HSE06 gives fergusonite LaNbO4 (C2/c) a calculated widest band gap in the vicinity of the Fermi level of 5.463 eV and a calculated energy of the lowest unoccupied state relative to the highest occupied state of 5.463 eV. When it is measured, the band gap is 4.35 eV (monoclinic fergusonite, powder, UV-vis diffuse reflectance).